- CrMoC (Ima2): MN15-L electronic DOS in a window of about ±0.4 eV centered on the Fermi energy 0.718 states/eV per atom
- Ni3In (P63/mmc): DFT-PBEsol unit cell dimension a 5.266 Å, unit cell dimension c 4.165 Å, density ρ 9.659 g cm⁻³, ⟨d_NN⟩ 2.513 Å, smallest interatomic separation 2.473 Å [measured: a = 5.32 Å (Ni3Sn type)]
- Ga4Al2PSb3As2 (P1): PBEsol+D3(BJ) (remark: doubtful: it includes the strain energy of another functional's geometry) formation energy referenced to the R3 phases of Ga4Al2PAs5 and Ga4Al2PSb5 14.66 meV/atom
- SnGeSSe3 (P3m1), Bi atom occupying a Ge lattice site (Bi_Ge) (next to 6 Se), 1 in 6: r2SCAN+D3(BJ) (remark: doubtful) unit cell dimension c 24.54 Å
- RbKCu2H4 (F-43m): hybrid DFT (HSE06) (remark: doubtful: the cell's symmetry or starting geometry may have kept it from a lower structure) ⟨d_NN⟩ 2.067 Å, unit cell dimension a 7.774 Å, average distance between K and its 4 nearest neighbours 3.223 Å, average distance between Rb and its 4 nearest neighbours 3.223 Å
- LaScO3(11-20) slab (P-6m2), 11.9 Å film: HISS theoretical energy band gap 2.40 eV [measured: bulk LaScO3 (Pnma): band gap 6.0 eV (onset of optical conductivity)]
- BaAg2BiP (P4/nmm), Au atom occupying an Ag lattice site (Au_Ag) (4-fold site), 1 in 16: DFT (r2SCAN) unit cell dimension a 4.686 Å, unit cell dimension c 11.52 Å, average distance from the dopant site to its 4 nearest neighbors 2.691 Å, relative variation of the volume per atom -0.061 %
- Ga3AlP4 (I212121): hybrid DFT (HSE06) theoretical width of the largest electronic gap close to E_F 2.267 eV, theoretical energy of the lowest unoccupied state relative to the highest occupied state 2.267 eV
- AuAg4Zn4(1 1 0) slab (I4/mmm), 6.2 Å film: AM05 (remark: doubtful) workfunction 4.15 eV
- Y2SiS (I41/amd): r2SCAN+D3(BJ) E_f -1.70 eV atom⁻¹
- triclinic BiTaO4, C atom occupying an O lattice site (C_O) (site 2 of 8), 6.25% C: TASK theoretical width of the largest electronic gap close to E_F 1.436 eV, theoretical energy of the lowest unoccupied state relative to the highest occupied state 1.436 eV [measured: undoped BiTaO4 (P-1): band gap 3.06 eV (powder, UV-vis diffuse reflectance)]
- CuSn2 (Fm-3m), (111) surface, 18.5 Å film: OFR2 workfunction 4.19 eV
- MgSc4RuGa2 (R-3m), neutral Sc monovacancy (V_Sc) (14-fold site), 32-atom cell: DFT (r2SCAN) electronic DOS in a window of about ±0.4 eV centered on the Fermi energy 0.461 states/eV per atom
- LaZnSi (P63/mmc), In atom occupying a Zn lattice site (In_Zn), 1 in 12: MACE-MPA-0 (machine-learned potential) substitutional energy 0.48 eV
- PbGe4O9 (P-6c2): DFT (r2SCAN) hole eff. mass (directional harmonic avg.) 3.408 m₀
- Sc5ZrP6(0 1 0) slab (C2/m), 5.6 Å film: DFT (r2SCAN) ⟨d_NN⟩ 2.604 Å, film thickness (nucleus to nucleus) 3.902 Å, smallest interatomic separation 2.546 Å